Computed values

compound; symmetry; system; method; computed smallest valence-to-conduction band gap at the same k-point [eV]; expt.
TeBr2; P42/mnm; at 2 GPa; PBEsol+D3(BJ); 0.716; -
Mg2TiGeO6; R3; -3% biaxial strain in the (0001) plane; LDA; 3.462; -
LaF3; P-3m1; at 12 GPa; LAK; 7.680; LaF3 (P-3c1) at ambient pressure: optical gap = 10.1 eV (295 K, synchrotron VUV absorption edge)
tungsten selenide (WSe3); No. 130; -; r2SCAN; 0.655; -
Ge3O8Si; No. 10; +2.4% biaxial strain in the (010) plane; GW (G0W0@PBE); 4.002; -
As2CdO6; No. 162; -; r2SCAN; 3.168; -
cadmium zinc sulfide (CdZnS2); No. 8; +1.8% shear strain between [100] and [010]; PBE; 1.547; -
chalcopyrite MgN2Si; -; -2.4% biaxial strain in the (001) plane; HSE06@PBE; 5.122; MgN2Si (Pna21): smallest direct gap = 6.35 eV (film, optical transmittance)
M'-LuTaO4; P2/c; -; PBE; 4.438; -
BiSb3Se3Te3; -; sheet, +2.4% biaxial strain in its plane; HSE06@PBE; 1.187; -
magnesium zinc oxide (Mg3ZnO4); No. 221; -; revPBE; 3.595; -
wurtzite GaSb; P63mc; -; PBE0; 0.993; GaSb (P63mc): band gap = 0.84 eV (nanostructure, monochromated valence EELS onset)